Simulation summary

* BN [P-6m2, No. 187], two-dimensional crystal, 2-layer slab: rev-vdW-DF2 (remark: doubtful) ionisation energy 6.0 eV
* WNb2MoO10 [P-4m2, No. 115]: LAK near-Fermi-level density of states (DOS, window half-width ≈ 0.4 eV) 0.303 states/eV per atom
* Ti5C2N3 (010) [Immm, No. 71], 6.4-Å-thick slab: DFT (PBE) near-Fermi-level density of states (DOS, window half-width ≈ 0.2 eV) 0.340 states/eV per atom
* wurtzite AlN [P63mc], (11-20) surface, 9.3 Å film: PBE+D2 (remark: doubtful: it includes the strain energy of another functional's geometry) surface energy σ 2.7 J/m2
* ScPt3, (111)-oriented film, ~9 Å thick: DFT (PBEsol) near-Fermi-level density of states (DOS, window half-width ≈ 0.2 eV) 0.969 states/eV per atom
* PdTa2S2Se4 [Cm, No. 8], two-dimensional crystal, 2-layer slab: r²SCAN+rVV10 (remark: doubtful) WF 5.4 eV
* CdHgSeTe [P3m1, No. 156]: DFT-LDA formation energy -0.3 eV per atom
* CuP2 [P21/c, No. 14]: DFT (PBE) cell parameter a 5.826 Å, unit cell dimension b 4.846 Å, length of lattice vector c 7.570 Å; vs expt.: a = 5.8, b = 4.806, c = 7.526 Å (X-ray diffraction, on the paper's own axes)